Computed values

Stillinger-Weber (force field) gives 4H-ZnS (biaxially strained by +1.6% in the (0001) plane) (remark: without LO-TO splitting) a top optical phonon of 468 cm-1. In the lab, unstrained ZnS (F-43m) shows a highest zone-centre phonon of 277 cm⁻¹ (Raman scattering at room temperature). PBE predicts that orthorhombic Al3P2As (Imm2) has an energy of formation of -0.6 eV/atom. EAM (force field) gives orthorhombic CoAgCu3 intermetallic (Imm2) (remark: doubtful: it relaxed to a cell whose proportions differ from the given one's by over 8%) a shear modulus (Hill average) of 33.09 GPa, a Young's modulus (Hill average) of 91.26 GPa, a Poisson's ratio (Hill average) of 0.379, a longitudinal speed of sound in a polycrystal of 4.327 km/s, a transverse speed of sound in a polycrystal of 1.911 km/s and an elastic Debye temperature of 272.4 K. PET-OMat-S (machine-learned potential) predicts that monoclinic Ni3Ag3In2 intermetallic (Pm) has a shear modulus (Hill average) of 28.03 GPa and a Young's modulus (Hill average) of 77.46 GPa. PET-OMAD-S+D3(BJ) (machine-learned potential) gives monoclinic MgCd4O5 (magnesium cadmium oxide) (Cm) (+2% [010] uniaxial strain) a volume of 15 Å³/atom. rVV10 predicts that monoclinic SnGe4SeTe4 (Cm) (biaxially strained by -1% in the (100) plane) has a mean electron mass of 0.23 m_e. PBE predicts that rhombohedral RbLuPI (R3m) (under an applied pressure of 4 GPa) has a mean electron mass of 0.72 m_e. PET-OMAD-S (machine-learned potential) gives cubic TiO2 (titanium oxide) (Fd-3m) (biaxially strained by +0.75% in the (001) plane) a volume of 24 Å³/atom. As measured, unstrained TiO2 (P42/mnm) has a volume of 10.39 Å³/atom (diffraction).